First-principles data

## TaPb2ScO6 (space group Amm2), -1% uniaxial strain along [001]
MACE-MPA-0 (machine-learned potential) results
remark: without LO-TO splitting
ω_max(Γ): 707 cm⁻¹
measured: unstrained TaPb2ScO6 (Fm-3m): highest zone-centre phonon 823 cm⁻¹ (single crystal, Raman scattering)

## Sn2ZnMgO6 (space group Pm), +1% uniaxial strain along [010]
PBE results
theoretical lowest direct bandgap: 0.481 eV

## Ge2SbAuTe5 (space group P3m1), +1% biaxial strain in the (0001) plane
PBE results
out-of-plane strain ε⊥ for the (0001) orientation: -1.551 %

## Na3VAs2Cl2 (space group Fmm2), at 0.5 GPa
SCAN results
remark: doubtful
CBM effective mass: 1.06 m_0

## NiAs-type manganese monoselenide, -1% biaxial strain in the (0001) plane
PBE results
theoretical band gap: 0.00 eV
measured: unstrained MnSe (NaCl type, Fm-3m): band gap 2.5 eV

## Sn3GeTe4 (space group R3m), -1.2% uniaxial strain along [11-20]
PET-MAD-S 1.6 (machine-learned potential) results
mean atomic volume: 32.0 Å3/atom

## Ti2MnPbO6 (space group P4/mmm)
PBEsol results
mean atomic volume: 11.5 Å3/atom

## HfCoIr2Si4 (space group Pm), +1.5% biaxial strain in the (001) plane
PET-MAD-S 1.6 (machine-learned potential) results
strain energy Es: 5.294 meV atom⁻¹
⟨σ∥⟩ (tension positive): 3.812 GPa

## Cd2AsBr (space group P3m1), +0.5% biaxial strain in the (0001) plane
MACE-MPA-0+D3(BJ) (machine-learned potential) results
mean atomic volume: 31.3 Å3/atom

## L12 Ir3Hf
r2SCAN results
theoretical band gap: 0.00 eV

## chromium disulfide (space group Fd-3m), started as R-3m
PBEsol results
density of states N(E) averaged over approximately EF ± 0.4 eV: 0.683 states/eV per atom
DOS spin polarization near EF: 79.28 %
largest on-site spin moment: 2.190 μ_B

## VTi2HfS8 (space group Pmmm), +2% biaxial strain in the (100) plane
PBE results
remark: doubtful: the average over energy may be far from the value at the Fermi level itself, and can even change the other way
density of states N(E) averaged over approximately EF ± 0.4 eV: 0.365 states/eV per atom
DOS spin polarization near EF: 51.83 %